Simulation summary

According to r²SCAN, a two-dimensional structure of VReS4 (both in-plane lattice constants changed by +1%) has a mean distance to the closest neighbouring atom of 2.354 angstrom, a thickness d from the bottommost to the topmost atom of 3.014 angstrom, a shortest center-to-vertex distance in the V coordination polyhedron of 2.346 angstrom and a distance from vanadium to the furthest atom in its first coordination sphere of 2.355 angstrom.
According to PET-MAD-S 1.6 (machine-learned potential), rhombohedral SiGe in #166 (+3% axial strain along [11-20] at fixed cross-section) has an E_strained − E_unstrained of 8.448 meV atom⁻¹ and a tension-positive uniaxial stress of 4.115 GPa.
At the SevenNet-0 (machine-learned potential) level, rhombohedral Ga7P5As2 in #160 (+3% biaxial strain in (10-10), no Poisson relaxation) shows an E_strained − E_unstrained of 18.45 meV atom⁻¹ and an average in-plane stress (tensile positive) of 4.264 GPa.
According to r²SCAN, monoclinic CdMnS2 in #8 (remark: doubtful) has a directional harmonic mean hole mass ⟨1/mh*⟩⁻¹ of 0.593 m₀.
At the PBEsol level, Al2PAs in R3m shows a me* of 0.32 m₀.
At the r²SCAN level, Ba2CoMnO5 in Ima2 shows a net magnetic moment μ of 0.0 μB/atom.
According to PET-OMAD-S (machine-learned potential), ZrTi3Si4 in Pmmm has a cell volume per atom of 15 A^3/atom.
At the RPBE level, H-LaBO3 in #11 (remark: doubtful: it includes the strain energy of another functional's geometry) shows a ΔHf of -3.0 eV atom⁻¹.
At the SevenNet-0 (machine-learned potential) level, rhombohedral InGa2AlO6 in #146 (under uniaxial strain of +1.5% in the [0001] direction) shows an E_strained − E_unstrained of 1.639 meV atom⁻¹ and a tension-positive uniaxial stress of 3.372 GPa.
At the PET-OMAD-S (machine-learned potential) level, monoclinic Ni2Cu3Al3 in #12 (biaxial ε∥ = -1.5%, (010) plane) shows an E_strained − E_unstrained of 4.155 meV atom⁻¹ and an average in-plane stress (tensile positive) of -3.749 GPa.
According to PBEsol, tetragonal TiSiC2 in #115 has a directional harmonic mean hole mass ⟨1/mh*⟩⁻¹ of 1.221 m₀.
At the LDA level, trigonal Ge3Si2C in #156 (biaxial ε∥ = +2%, (11-20) plane) shows an electronic DOS in a window of about ±0.2 eV centered on the Fermi energy of 0.096 states/eV per atom.
According to PET-MAD-S 1.6 (machine-learned potential), tetragonal NbNi9Al2 in #123 (under uniaxial strain of -1.5% in the [100] direction) has a cell volume per atom of 11 A^3/atom.
At the SevenNet-0 (machine-learned potential) level, rhombohedral Mg2HfSnO6 in #146 shows a lowest ω_opt(Γ) (< 0 if imaginary) of 159.3 1/cm.
According to PBE, orthorhombic Sc2Cr5B2C2 in #55 has a net magnetic moment μ of 0.0 μB/atom.
When ZnS (F-43m) is measured, the volume is 19.78 Å³/atom (diffraction). At the PET-OMat-S (machine-learned potential) level, cubic ZnS shows a cell volume per atom of 20 A^3/atom.